{"formula": "ordered AgCl0.5Br0.5", "sg": "R-3m", "case": "+3% biaxial strain in the (0001) plane", "xc": "GLLB-SC", "calculated energy gap [eV]": 2.03}
{"formula": "GaPSe4", "sg": "I-4", "case": "-1.2% biaxial strain in the (001) plane", "xc": "revPBE+D3(BJ)", "remark": "doubtful: it relaxed to a cell whose proportions differ from the given one's by over 8%", "electron effective mass m* [m_0]": 0.63}
{"formula": "ScNbFe4", "sg": "P-6m2", "case": "at 7.5 GPa", "xc": "PBE", "net magnetic moment μ [μB per atom]": 0.87, "expt.": "Sc0.5Nb0.5Fe2 (alloy, P63/mmc) at ambient pressure: saturation moment per atom 0.1433 μB (4 K, magnetometry)"}
{"formula": "Li4InVO6", "sg": "Cm", "case": "+1% biaxial strain in the (001) plane", "xc": "PBE0", "calculated smallest valence-to-conduction band gap at the same k-point [eV]": 4.905}
{"formula": "NbW2CN2", "sg": "P-6m2", "case": "-1.2% uniaxial strain along [0001]", "xc": "LDA", "cell volume per atom [Å3/atom]": 10.1}
{"formula": "α-quartz SiO2", "case": "-3% biaxial strain in the (0001) plane", "xc": "PET-OMat-S (machine-learned potential)", "cell volume per atom [Å3/atom]": 12.6, "expt.": "unstrained SiO2 (P3221): volume 12.55 Å³/atom (diffraction)"}
{"formula": "rock-salt PbTe", "sg": "Fm-3m", "xc": "PBE", "mass density [g/cm^3]": 7.852, "average distance from each atom to its closest neighbor [angstrom]": 3.284, "lattice constant a [angstrom]": 6.567, "mean bond length between the Pb site and its 6 nearest neighbours [angstrom]": 3.284, "expt.": "density 8.16 g/cm³ (given as specific gravity), a = 6.46 Å (cubic, 298 K)"}
{"formula": "hexagonal diamond Si", "sg": "P63/mmc", "case": "+2.4% biaxial strain in the (0001) plane", "xc": "spline MEAM (force field)", "remark": "without LO-TO splitting", "ω_max(Γ) [cm⁻¹]": 491, "expt.": "unstrained Si (4-layer polytype, P63/mmc): highest zone-centre phonon 516 cm⁻¹ (powder, Raman at room temperature)"}
{"formula": "SnNbTe4", "sg": "P-6m2", "case": "at 4 GPa", "xc": "LDA", "cell volume per atom [Å3/atom]": 25.7}
{"formula": "GeBi2SeTe3", "case": "ultrathin sheet", "xc": "optB88-vdW", "remark": "doubtful", "ionization potential [eV]": 4.94}
{"formula": "Al2TeSe", "case": "sheet", "xc": "HSE06", "remark": "doubtful", "electron affinity χ [eV]": 3.45}
{"formula": "BaWP2O8", "sg": "C2/m", "xc": "PBE", "remark": "doubtful", "electronic density of states near the Fermi level (within about 0.4 eV) [states/eV per atom]": 0.508}
{"formula": "NaLiC2", "sg": "Imm2", "case": "+1% biaxial strain in the (010) plane", "xc": "PBE", "remark": "doubtful", "lattice constant a [angstrom]": 4.082, "shortest Li–X distance (X in the first shell) [angstrom]": 2.296, "longest Li bond length in the first coordination shell [angstrom]": 2.296}
{"formula": "ZnIn2Se4", "sg": "Aem2", "xc": "PBE+D3", "remark": "doubtful: it includes the strain energy of another functional's geometry", "ΔE_f [eV atom⁻¹]": -0.61}
{"formula": "Sr2Fe2Al", "sg": "C2", "xc": "PBE", "cell volume per atom [Å3/atom]": 24.9}
{"formula": "MoSeTe", "sg": "Pm", "case": "-0.8% biaxial strain in the (001) plane", "xc": "vdW-DF-C09", "calculated energy gap [eV]": 0.71}
{"formula": "SmS", "sg": "Fm-3m", "xc": "revPBE", "net magnetic moment μ [μB per atom]": 2.97}
{"formula": "CeRu2Si2", "sg": "I4/mmm", "case": "-0.5% biaxial strain in the (001) plane", "xc": "r2SCAN", "remark": "without LO-TO splitting", "ω_max(Γ) [cm⁻¹]": 398}
{"formula": "beta-quartz GeO2", "sg": "P6222", "xc": "LDA", "calculated energy gap [eV]": 3.23, "expt.": "GeO2 (rutile, P42/mnm): optical gap 5.35 eV (direct-allowed transition)"}
{"formula": "GaNO4", "sg": "I-4", "case": "on the lattice of AlNO4", "xc": "PBEsol", "bulk modulus B_0 [GPa]": 57}
{"formula": "ordered Cd0.25Zn0.75Te", "sg": "Cm", "case": "at 12 GPa", "xc": "PBE", "cell volume per atom [Å3/atom]": 24.3}
{"formula": "NaCl", "sg": "P63/mmc", "case": "started as P-62m", "xc": "r2SCAN", "remark": "doubtful: it includes the strain energy of another functional's geometry", "ΔE relative to the B1 phase [meV/atom]": 66.11}
{"formula": "Ru2IrNiSi8", "sg": "R3m", "case": "at 15 GPa", "xc": "PBE", "cell volume per atom [Å3/atom]": 13.7}
{"formula": "MnPtGeSi", "sg": "P21", "xc": "PBE", "electronic density of states near the Fermi level (within about 0.2 eV) [states/eV per atom]": 0.469, "spin polarization P close to the Fermi level [%]": -4.83, "maximum local spin moment [μ_B]": 1.497}